First-principles data

[HSE06] BaAg2GeSeS3 (Cm): calculated band gap = 1.44 eV
[r²SCAN] Ga13Pt2 (P-1): calculated band gap = 0.00 eV
[HSE06] Cl4Cs2F2W (C2/m): calculated band gap = 1.81 eV
[HSE06] Ba2Ce3Se8 (C2/m): calculated band gap = 1.82 eV
[HSE06] ClI2Ir (C2/m): calculated band gap = 2.28 eV
[HSE06] Se10Ti5V (P-1): calculated band gap = 0.00 eV
[GW (G₀W₀@r2SCAN)] Al4CdP4Se (R3m): calculated band gap = 2.66 eV
[HSE06] CaCu2O20Si8 (P-42_1c): calculated band gap = 3.32 eV
[r²SCAN] F4HLi5 (R-3m): calculated band gap = 5.96 eV
[r²SCAN] Co3Lu (R-3m): calculated band gap = 0.00 eV
[HSE06] YAgSnS4 (Imma): calculated band gap = 0.90 eV
[HSE06] CuInTe2 (I-42d): calculated band gap = 1.02 eV [expt.: band gap = 0.95 eV (chalcopyrite, 298 K)]
[r2SCAN+rVV10] RbK2ScI6 (R3): calculated band gap = 2.95 eV
[r²SCAN] InNScY2 (P4/mmm): calculated band gap = 0.00 eV
[r2SCAN+U] Cl6InRbU (P-31c): calculated band gap = 1.69 eV
[HSE06] LaPuCd2Sb2O2 (P4mm): calculated band gap = 1.13 eV
[HSE06] Cu4HoMnP3 (Pnma) (remark: 4f levels left out): calculated band gap = 0.00 eV
[GW (G₀W₀@HSE06)] AgHg2BSe4 (I-4): calculated band gap = 0.84 eV
[r²SCAN] Cu2Li2Se4Zr (C2/m): calculated band gap = 0.09 eV
[r²SCAN] Co3InSn5 (P6/mmm): calculated band gap = 0.00 eV
[r2SCAN+rVV10] K5Te3 (I4/m): calculated band gap = 0.40 eV
[HSE06] NiO4V (Imma): calculated band gap = 1.97 eV
[HSE06] C16H14O6 (Pba2): calculated band gap = 3.43 eV
[r²SCAN] Fe4Ir (I4/m): calculated band gap = 0.00 eV
[HSE06] NbN2F5 (Imm2): calculated band gap = 7.22 eV
[HSE06] C12H14O7 (P2_1): calculated band gap = 5.38 eV
[HSE06] HfO12Rb2U3 (R-3m): calculated band gap = 3.72 eV
[HSE06] Ba2H6MnO6 (P2_1/c): calculated band gap = 3.94 eV
[HSE06] Bi2Zr2O7 (Fd-3m): calculated band gap = 4.03 eV [expt.: Bi2Zr2O7 (defect fluorite, Fm-3m): band gap = 2.27 eV (powder, UV-Vis-NIR diffuse reflectance)]
[HSE06] I6ScY (C2): calculated band gap = 3.14 eV
[HSE06] GaAsO4·H2O (C2/c): calculated band gap = 5.17 eV
[r²SCAN] CeF6Hg (Fm-3m): calculated band gap = 2.41 eV